Calculated properties

When MgO₂Zn (space group No. 59) ((010) in-plane biaxial strain of -2%) is calculated with PBEsol, the low-frequency dielectric constant is 16.

We ran PBEsol on InAl3AsBi3 (space group Cm) (-1.2% biaxial strain in the (001) plane) and found that its strain energy per atom is 2.137 meV atom⁻¹ and its average in-plane stress (tensile positive) is -0.929 GPa.

As measured, unstrained Si3N4 (P63/m) has a highest zone-centre phonon of 1047 cm⁻¹ (Raman). When Si3N4 (space group I-43d) (on the lattice of Ge3N4) is calculated with SevenNet-0+D3(BJ) (machine-learned potential) (remark: without LO-TO splitting), the highest optical phonon frequency at Γ is 717 cm⁻¹.

When CoNiO₂ (space group No. 166) (using the PtCoO₂ cell parameters) is calculated with PBE, the average v_F is 1.686 10⁵ m/s and the maximum site-projected spin moment is 0.502 μB.

When PbS₂Se₂W (space group No. 10) (under uniaxial strain of -1.6% in the [001] direction) is calculated with rev-vdW-DF2, the calculated band gap is 0.0 eV.

We ran PET-OMAD-S (machine-learned potential) on AlHSiSr (space group No. 156) and found that its Voigt–Reuss–Hill shear modulus is 40.45 GPa, its Hill-averaged Young's modulus is 96.40 GPa, its C11 is 137.6 GPa, its C12 is 41.11 GPa, its C13 is 24.47 GPa and its C33 is 59.20 GPa.

We ran PBEsol on NbO₄Ti (space group No. 119) (under uniaxial strain of -1.6% in the [110] direction) and found that its net magnetic moment μ is 0.1 μ_B/atom.

We ran PBE0 on AsBa₃N (space group No. 221) (under uniaxial strain of -0.5% in the [111] direction) and found that its calculated smallest direct gap is 0.849 eV.

We ran PBE on potassium metaarsenate (space group No. 227) (remark: doubtful) and found that its DOS within ~0.4 eV of E_F is 0.049 states/eV per atom.

We ran r²SCAN on PbSiSn₂ (space group No. 160) (under uniaxial strain of +1% in the [0001] direction) and found that its cell volume per atom is 33 Å3/atom.

We ran PBE+D3(BJ) on MoS₃TeW (space group No. 156) ((0001) in-plane biaxial strain of -3%) and found that its strain energy per atom is 29.80 meV atom⁻¹ and its average in-plane stress (tensile positive) is -8.771 GPa.

We ran r²SCAN on monoclinic barium bismuthate (space group No. 12) (under uniaxial strain of -1% in the [010] direction) and found that its distance from bismuth to the furthest atom in its first coordination sphere is 2.308 Å and its mean ε_trans is 0.277 %.